Calculated properties

Q: What does DFT (PBEsol) give for a substitutional Re impurity at the Si site (site 1 of 2) in SiO2 in C2/c, monoclinic (substituted fraction x = 1/18)?
A: The substitutional energy is 7.81 eV.

Task: estimate the HSE06+D3 result for a free-standing 2D crystal of Sb2Te3 in P-3m1, trigonal (3 layers thick).
Answer: valence band maximum below the vacuum level 4.91 eV

Q: What does rev-vdW-DF2 give for a substitutional Pb impurity at the Ga site (site 3 of 7) in Ga7P2As4Sb in R3m, rhombohedral (substituted fraction x = 1/21) (remark: doubtful: it includes the strain energy of another functional's geometry)?
A: The substitutional energy is 1.79 eV.

Q: What does DFT (PBEsol) give for Cd substituting for Ga (site 2 of 3) in InGaN2 in Pm (1 in 6)?
A: The substitutional energy is 3.28 eV.

Q: What does optPBE-vdW give for a substitutional Al impurity at the Ga site in Mg2RuGa3 in R-3m, rhombohedral (substituted fraction x = 1/12) (remark: doubtful: it includes the strain energy of another functional's geometry)?
A: The substitutional energy is -0.20 eV.

Task: estimate the hybrid DFT (HSE06) result for 2H-WSe2 in P63/mmc.
Answer: calculated largest Eg near the Fermi energy 1.514 eV and calculated HOMO-LUMO energy gap ΔEHL 1.514 eV
Measurements on WSe2 (P63/mmc) find a band gap of 1.35 eV (295 K, optical absorption and photoresponse).

Q: What does DFT (r2SCAN) give for Sr2Pt4PdGa3 in P-4m2?
A: The a-axis length is 4.214 Å and the lattice constant c is 10.99 Å.

Q: What does PBEsol+SOC give for CoPt2 in I41/amd, tetragonal?
A: The DOS within ~0.4 eV of EF is 1.234 states/eV per atom, the maximum local spin moment is 1.921 Bohr magnetons and the maximum magnitude of the site-projected orbital moment is 0.081 Bohr magnetons.

Task: estimate the hybrid DFT (HSE06) result for a neutral Ta interstitial in Hf2TaMoSi2 in Pmc21, orthorhombic (calculated in a cell of 24 atoms).
Answer: DOS within ~0.4 eV of EF 0.264 states/eV per atom

Q: What does SevenNet-l3i5 (machine-learned potential) give for Co2Ag2Cu in R3m, rhombohedral?
A: The volume is 14.1 Å³ per atom.

Q: What does r2SCAN+SOC give for the (001) surface of Mg2Pd2Ga3 in C2/m (18.6 Å film)?
A: The DOS within ~0.2 eV of EF is 0.320 states/eV per atom.

Q: What does DFT-LDA give for a (0001) slab of MoRu2 (thickness ~13 Å, Co replacing the outermost Ru atoms)?
A: The DOS within ~0.2 eV of EF is 1.254 states/eV per atom, the spin polarization around the Fermi energy is -5.64 % and the maximum local spin moment is 0.361 Bohr magnetons.